DFT results

Mg2ZnSe2S (Cmc21, #36), S vacancy
functional: r²SCAN with HSE06 band edges
number of unpaired electrons per defect of charge +2: 0.00
number of unpaired electrons per defect of charge 0: 0.00
number of unpaired electrons per defect of charge -1: 1

η-Nb3Fe3N (Fd-3m), (100) surface, ending in 4 Nb over Nb
functional: r2SCAN
work function: 3.81 eV

ZrIn3 (I4/mmm), dilute Al solute
functional: r2SCAN
remark: it replaces In
heat of solution ΔH_sol at the solubility limit: 0.27 eV
solute-induced volume change: -6.8 Å³ per solute atom

hexagonal InGaO3, neutral Ga vacancy, Ga-rich
functional: r2SCAN
unrelaxed formation energy E_f: 10.36 eV
change in net magnetic moment: 1 μ_B

LaNiPtGa2 (100) (P4/nmm, #129), LaNiPtGa2 termination above LaNiPtGa2
functional: r2SCAN
surface energy per unit area: 1.24 J/m²

thortveitite (Sc2Si2O7) (C2/m)
functional: r2SCAN
atomic volume: 11.5 A^3/atom
observed: volume 11.47 Å³/atom (diffraction)

9R-CsNiF3 (10-10), 0.5 Cs (out of Cs3Ni3F) termination above a half-occupied layer of F, 0.5 F (out of 2 F), a half-occupied layer of F, CsNi1.5 (out of Cs3Ni3F), F, a half-occupied layer of F, 1.5 F (out of 2 F), 2 F, a half-occupied layer of F, Cs2Ni3F0.5 (out of Cs3Ni3F) and F, from the bulk band edges
functional: r²SCAN+U
ionization potential: 6.49 eV

PbxCd1−xS (x = 0.933) (Fm-3m, #225), random solid solution
functional: HSE06
calculated VBM–CBM gap: 1.02 eV